| Compound | Space group | Functional | Remark | Bulk over shear modulus | Longitudinal sound speed [km/s] | Transverse sound speed [km/s] | Mean sound speed [km/s] | Debye temperature [K] | Minimum lattice thermal conductivity [W/(m K)] | observed |
|---|---|---|---|---|---|---|---|---|---|---|
| monoclinic Co(H2PO4)2·2H2O | P21/c | r2SCAN+U+rVV10 | - | 2.01 | 5.82 | 3.18 | 3.55 | 513 | 1.6 | - |
| BaSr8As6 | R-3 | r2SCAN+rVV10 | - | 2.06 | 3.19 | 1.73 | 1.93 | 179 | 0.36 | - |
| C14 Laves phase NbFe2 | P63/mmc | r²SCAN | metallic, and in good metals electrons carry most of the heat | 1.86 | 6.01 | 3.36 | 3.74 | 465 | 1.2 | - |
| 2H-NbSe2 | P63/mmc | r2SCAN+rVV10 | metallic, and in good metals electrons carry most of the heat | 1.83 | 3.57 | 2.01 | 2.23 | 235 | 0.53 | Debye temperature 224 K (layered hexagonal, single crystal, calorimetric, specific heat) |